Calculations on NbErO₄ [I-4m2] with DFT (PBEsol) yield a density of 6.236 g/cm3, a ⟨dNN⟩ of 2.005 angstrom, a lattice constant a of 3.993 angstrom, a cell length c of 10.83 angstrom and an average Nb-site bond length (6 nearest neighbors) of 1.996 angstrom.
With DFT (PBEsol), we obtain for AlScN₂ [P4/mmm] a density of 4.171 g/cm3, a ⟨dNN⟩ of 2.147 angstrom, a lattice constant a of 3.037 angstrom, a cell length c of 4.315 angstrom and an average Sc-site bond length (6 nearest neighbors) of 2.151 angstrom.
Calculations on Mo₃Ti₃Ge₅ [Cm] with DFT (PBE) yield a density of 6.507 g/cm3, a ⟨dNN⟩ of 2.487 angstrom, a lattice constant a of 6.059 angstrom, a b of 10.64 angstrom, a cell length c of 6.533 angstrom and a lattice angle β of the conventional cell of 105.6 degrees.
Measurements on Co2Nb (Fd-3m) find a = 6.758 Å (C15 Cu2Mg type). Calculations on C15 Co₂Nb [Fd-3m] with DFT (PBE) yield a density of 9.181 g/cm3, a ⟨dNN⟩ of 2.517 angstrom, a lattice constant a of 6.731 angstrom and an average Nb-site bond length (16 nearest neighbors) of 2.822 angstrom.
With DFT-LDA, we obtain for In₅Sb₄As [R3m] a density of 5.820 g/cm3, a ⟨dNN⟩ of 2.739 angstrom, a lattice constant a of 4.511 angstrom, a cell length c of 55.19 angstrom and an average Sb-site bond length (4 nearest neighbors) of 2.782 angstrom.
Calculations on Al₂GaP₃ [P-3m1] with DFT (PBE) yield a density of 3.609 g/cm3, a ⟨dNN⟩ of 2.542 angstrom, a lattice constant a of 3.607 angstrom, a cell length c of 17.69 angstrom and an average P-site bond length (6 nearest neighbors) of 2.552 angstrom.
Calculations on VInSr₂O₆ [Fm-3m] with r2SCAN meta-GGA yield a density of 5.726 g/cm3, a ⟨dNN⟩ of 2.085 angstrom, a lattice constant a of 7.973 angstrom and an average V-site bond length (6 nearest neighbors) of 1.870 angstrom.
As measured, unstrained SiO2 (β-cristobalite (high), Fd-3m) has a density of 2.2 g/cm³ (high-temperature phase). With r2SCAN meta-GGA, we obtain for SiO2 [Fd-3m] (+3.6% uniaxial strain along [001]) a density of 1.955 g/cm3, a ⟨dNN⟩ of 1.607 angstrom, a minimum first-shell coordination distance d_min of Si of 1.607 angstrom, a longest center-to-vertex distance in the Si coordination polyhedron of 1.607 angstrom and an average transverse strain of -1.449 %.
With DFT (PBEsol), we obtain for Ti2CN [Pmm2] a density of 5.252 g/cm3, a ⟨dNN⟩ of 2.116 angstrom, a lattice constant a of 3.008 angstrom, a b of 4.253 angstrom and a cell length c of 9.029 angstrom.
Experimentally, MgSiN2 (Pna21) has a density of 3.12 g/cm³ (X-ray density, X-ray powder diffraction). With DFT (PBEsol), we obtain for chalcopyrite MgSiN₂ [I-42d] a density of 3.145 g/cm3, a ⟨dNN⟩ of 1.840 angstrom, a lattice constant a of 4.608 angstrom, a cell length c of 7.995 angstrom and an average N-site bond length (4 nearest neighbors) of 1.925 angstrom.
With DFT (PBEsol), we obtain for GaAg₂BC₂ [P-6m2] a density of 7.222 g/cm3, a ⟨dNN⟩ of 2.099 angstrom, a lattice constant a of 3.097 angstrom, a cell length c of 8.865 angstrom and an average Ag-site bond length (12 nearest neighbors) of 2.850 angstrom.
Calculations on ZnLaPt₂ [P4/mmm] with DFT (PBE) yield a density of 12.57 g/cm3, a ⟨dNN⟩ of 2.845 angstrom, a lattice constant a of 3.433 angstrom, a cell length c of 6.664 angstrom and an average La-site bond length (12 nearest neighbors) of 3.210 angstrom.
With DFT (PBEsol), we obtain for FeLi₂Se₃ [Cm] a density of 3.982 g/cm3, a ⟨dNN⟩ of 2.366 angstrom, a lattice constant a of 7.604 angstrom, a b of 12.51 angstrom, a cell length c of 5.375 angstrom and a lattice angle β of the conventional cell of 90.05 degrees.
Experimentally, Sr2ZnMoO6 (I4/m) has a = 5.587, c = 7.986 Å (diffraction). Calculations on Sr2ZnMoO6 [I4/m] with DFT (PBEsol) yield a density of 5.835 g/cm3, a ⟨dNN⟩ of 2.061 angstrom, a lattice constant a of 5.543 angstrom, a cell length c of 8.012 angstrom and an average Zn-site bond length (6 nearest neighbors) of 2.077 angstrom.
Calculations on CoNb [Pm-3m] with DFT (PBEsol) yield a density of 8.973 g/cm3, a ⟨dNN⟩ of 2.633 angstrom, a lattice constant a of 3.040 angstrom and an average Nb-site bond length (8 nearest neighbors) of 2.633 angstrom.
With rev-vdW-DF2, we obtain for CuMgO₂ [P4mm] (at 16 GPa) a density of 5.127 g/cm3, a ⟨dNN⟩ of 1.922 angstrom, a minimum first-shell coordination distance d_min of O of 1.890 angstrom, a longest center-to-vertex distance in the O coordination polyhedron of 2.042 angstrom and a volume strain εV of -25.96 %.
When unstrained CdRbF3 (perovskite (cubic), Pm-3m) is measured, the density is 4.971 g/cm³ (298 K, X-ray). With DFT (PBE), we obtain for CdRbF₃ [Pm-3m] (-2.25% biaxial strain in the (110) plane) a density of 4.747 g/cm3, a ⟨dNN⟩ of 2.403 angstrom, a minimum first-shell coordination distance d_min of Cd of 2.201 angstrom, a longest center-to-vertex distance in the Cd coordination polyhedron of 2.252 angstrom and an out-of-plane strain ε⊥ for the (110) orientation of 2.223 %.
Calculations on HgZn₃STe₃ [P3m1] with DFT (PBEsol) yield a density of 6.176 g/cm3, a ⟨dNN⟩ of 2.546 angstrom, a lattice constant a of 4.240 angstrom, a cell length c of 14.02 angstrom and an average distance from the Zn site to its first coordination shell of 2.550 angstrom.
Calculations on ZnSeO₄ [Pnma] with DFT (PBE) yield a density of 4.351 g/cm3, a ⟨dNN⟩ of 1.732 angstrom, a lattice constant a of 9.163 angstrom, a b of 6.913 angstrom, a cell length c of 5.022 angstrom and an average Se-site bond length (4 nearest neighbors) of 1.681 angstrom.
Calculations on Cu₃CdO₄ [Pm] with DFT (PBEsol) yield a density of 6.418 g/cm3, a ⟨dNN⟩ of 1.941 angstrom, a lattice constant a of 5.192 angstrom, a b of 3.319 angstrom, a cell length c of 5.564 angstrom and a lattice angle β of the conventional cell of 97.86 degrees.
Calculations on Bi₂Rb [Fd-3m] (+2% biaxial strain in the (001) plane) with DFT (PBE) yield a density of 7.204 g/cm3, a ⟨dNN⟩ of 3.601 angstrom, a minimum first-shell coordination distance d_min of Rb of 3.955 angstrom, a longest center-to-vertex distance in the Rb coordination polyhedron of 4.226 angstrom and an out-of-plane strain ε⊥ for the (001) orientation of -2.659 %.
With DFT (PBEsol), we obtain for Ba3La2S6 [I4/mmm] a density of 4.113 g/cm3, a ⟨dNN⟩ of 2.793 angstrom, a lattice constant a of 5.347 angstrom, a cell length c of 24.92 angstrom and an average La-site bond length (5 nearest neighbors) of 2.715 angstrom.
Measurements on unstrained Te (hexagonal chains, P3121) find a density of 6.25 g/cm³ (298 K). With DFT-LDA, we obtain for Te [Pm-3m] (+1% biaxial strain in the (001) plane) a density of 6.751 g/cm3, a ⟨dNN⟩ of 3.121 angstrom, a minimum first-shell coordination distance d_min of Te of 3.121 angstrom, a longest center-to-vertex distance in the Te coordination polyhedron of 3.171 angstrom and an out-of-plane strain ε⊥ for the (001) orientation of -0.617 %.
Calculations on SnMo [P2₁3] with r2SCAN meta-GGA yield a density of 9.612 g/cm3, a ⟨dNN⟩ of 2.680 angstrom, a lattice constant a of 5.294 angstrom and an average Sn-site bond length (13 nearest neighbors) of 3.038 angstrom.